DFT results

| Compound | Space group | Case | Functional | Volume per atom [A^3/atom] | experimental value |
|---|---|---|---|---|---|
| ordered W<sub>0.5</sub>Mo<sub>0.5</sub>Ru<sub>3</sub> | No. 187 | - | r2SCAN meta-GGA | 14.0 | - |
| Li<sub>5</sub>AgSb<sub>2</sub>O<sub>8</sub> | No. 81 | - | r2SCAN meta-GGA | 11.9 | - |
| coloradoite (mercury(II) telluride) | - | uniaxial strain ∥ [111]: +1% | optPBE-vdW | 37.6 | unstrained HgTe (F-43m): volume = 34.01 Å³/atom (diffraction) |
| Nb<sub>2</sub>MoS<sub>5</sub>Se | No. 8 | - | SCAN+rVV10 | 19.4 | - |
| Bi<sub>2</sub>STeCl<sub>2</sub> | No. 156 | uniaxial strain ∥ [0001]: -1% | r²SCAN+D3(BJ)-ATM | 30.6 | - |
| WNi<sub>2</sub>Pd<sub>2</sub> | No. 8 | - | r2SCAN meta-GGA | 13.2 | - |
| Gd<sub>3</sub>Ag<sub>2</sub>Al | No. 123 | - | HSE06 hybrid DFT | 24.8 | - |
| Ag2Al2SSe3 | C2 | +1.2% uniaxial strain along [100] | PET-OMAD-S (machine-learned potential) | 23.2 | - |
| Al<sub>4</sub>N<sub>2</sub>PAs | No. 156 | - | r²SCAN-L | 15.4 | - |
| Mg<sub>3</sub>NSb | No. 221 | under an applied pressure of 5 GPa | TM | 15.4 | - |
| CaYSn<sub>2</sub> | No. 38 | - | DFT (PBEsol) | 27.7 | - |
| Sr<sub>2</sub>CdAsSb | No. 36 | ε<sub>biax</sub> = +1.5% in the (010) plane | r2SCAN meta-GGA | 32.2 | - |
| Ga<sub>2</sub>Al<sub>2</sub>N<sub>3</sub>As | No. 35 | - | MACE-MPA-0 (machine-learned potential) | 13.6 | - |
| CaAg<sub>2</sub>Sn | No. 225 | - | r²SCAN+rVV10 | 21.1 | - |
| CsZnBiF<sub>6</sub> | No. 149 | ε<sub>biax</sub> = -1% in the (10-10) plane | MACE-MPA-0 (machine-learned potential) | 22.2 | - |
| YPd | Cmcm | - | BEEF-vdW | 22.9 | - |
| Pd3Au | I4/mmm | -1.5% biaxial strain in the (100) plane | r2SCAN meta-GGA | 15.5 | - |
| HgBeZn2S2Se2 | P2, #3 | - | DFT (PBEsol) | 20.7 | - |
| Zr<sub>3</sub>Se<sub>4</sub>Te<sub>2</sub> | No. 164 | - | rev-vdW-DF2 | 26.8 | - |
| InGa<sub>3</sub>S<sub>2</sub>Se<sub>4</sub> | No. 8 | - | r2SCAN meta-GGA | 29.2 | - |
| Ta<sub>3</sub>Nb<sub>3</sub>As<sub>3</sub>Sb<sub>2</sub>P | No. 5 | ε<sub>biax</sub> = -0.75% in the (001) plane | PET-MAD-S 1.6+D3(BJ) (machine-learned potential) | 17.9 | - |
| zinc telluride | No. 136 | - | PET-OMat-S (machine-learned potential) | 31.2 | ZnTe (F-43m): volume = 28.22 Å³/atom (diffraction) |
| Hf<sub>2</sub>Mn<sub>3</sub>Fe | No. 166 | - | DFT (PBEsol) | 13.5 | - |
| SrSiF | R-3m | - | DFT (PBEsol) | 19.6 | - |